Measurements on unstrained NaUO4 (R-3m) find a volume of 13.28 Å³/atom (diffraction). Calculations on NaUO₄ (R3̄m) (+1.2% equibiaxial strain in (0001)) with r²SCAN yield a cell volume per atom of 13.5 Å³ per atom.
With PET-OMat-S (machine-learned potential), we obtain for V₉Re₄ (R3̄m) a cell volume per atom of 13.8 Å³ per atom.
Calculations on Sr₃Sc₄O₉ (R3) with MACE-MPA-0 (machine-learned potential) yield a cell volume per atom of 14.1 Å³ per atom.
In the lab, V3As2 (P4/m) shows a volume of 14.78 Å³/atom (diffraction). Calculations on V₃As₂ (P4/m) with GGA-PBEsol yield a cell volume per atom of 14.1 Å³ per atom.
Calculations on AgAl2Se4 (P-42m) with GGA-PBEsol yield a cell volume per atom of 24.5 Å³ per atom.
With r²SCAN, we obtain for Ba2TiSnO6 (P4/mmm) a cell volume per atom of 13.5 Å³ per atom.
With PET-MAD-S 1.6 (machine-learned potential), we obtain for BaPAs (P21/m) a cell volume per atom of 27.7 Å³ per atom.
With LDA, we obtain for Ba₂AgCd₄Al₃ (P4̄m2) a cell volume per atom of 24.3 Å³ per atom.
With r²SCAN, we obtain for ZrPd₂Si₃ (I4/mmm) a cell volume per atom of 16.2 Å³ per atom.
Calculations on Tl₄WO₅ (I4) with HSE yield a cell volume per atom of 18.7 Å³ per atom.
With HSE, we obtain for Co3Pt2Al3 (R-3m) a cell volume per atom of 13.9 Å³ per atom.
With r²SCAN, we obtain for YCuTe₂ (C2/m) a cell volume per atom of 27.9 Å³ per atom.
With r²SCAN, we obtain for Rb₃SbBr₆ (Fm3̄m) (external pressure of 1.5 GPa) a cell volume per atom of 39.5 Å³ per atom.
With PET-OMat-S (machine-learned potential), we obtain for TiPd₄Ge₃ (I4/mmm) a cell volume per atom of 15.8 Å³ per atom.
Calculations on KLu2NbO6 (P21/c) with GGA-PBEsol yield a cell volume per atom of 13.7 Å³ per atom.
With MACE-MPA-0 (machine-learned potential), we obtain for TiVFeCo (F-43m) (+1.6% biaxial strain in the (001) plane) a cell volume per atom of 12.6 Å³ per atom.